Computed values

When NbW3S4Se4 in Imm2 (+3% uniaxial strain along [001], other dimensions held) is calculated with HSE06+D3(BJ), the calculated VBM–CBM gap is 0.00 eV.
When Ru9Al in P-6m2, No. 187 is calculated with PBEsol, the volume per atom is 13.4 Å^3/atom.
We ran HSE06 on Zr8Cr in I4/mmm and found that its volume per atom is 22.0 Å^3/atom.
When TaNb3Co4P4 in Pm, No. 6 (P = 6 GPa) is calculated with optB88-vdW, the near-Fermi-level density of states (DOS, window half-width ≈ 0.4 eV) is 0.692 states/eV per atom.
When ZrPdPb in F-43m (on the lattice of TiPdPb) is calculated with MACE-MPA-0 (machine-learned potential), the bulk modulus B0 is 152 GPa.
We ran HSE06 on Al3PtAu2 in P4/mmm, No. 123 and found that its minimum optical phonon frequency ω_min at the Γ point (imaginary modes negative) is 32.22 cm-1.
When C6H13ClN2 in Cmc21 (at 1 GPa) is calculated with HSE06+D3(BJ) (remark: without LO-TO splitting), the highest optical phonon frequency at Γ is 3201 cm-1.
We ran r²SCAN+rVV10 on SrMnIn3 in Pm-3m, No. 221 (+2% uniaxial strain parallel to [001]) and found that its maximum site-projected spin moment is 3.253 μB.
When RuBi2 in Fm-3m, No. 225 is calculated with HSE06, the formation energy is 0.13 eV/atom.
We ran PBEsol on D019 V3Sn in P63/mmc, No. 194 ((0001) plane strained biaxially by -1.5%) and found that its volume per atom is 14.8 Å^3/atom. In experiments on unstrained V3Sn (P63/mmc), the volume is 15.99 Å³/atom (diffraction).
When Sb3Te3O in P63/m, No. 176 is calculated with HSE06 (remark: doubtful: it includes the strain energy of another functional's geometry), the formation energy is -0.25 eV/atom.
When MoZrN2 in P-6m2 is calculated with r²SCAN+SOC (remark: doubtful), the avg. Fermi velocity vF is 2.568 10⁵ m/s.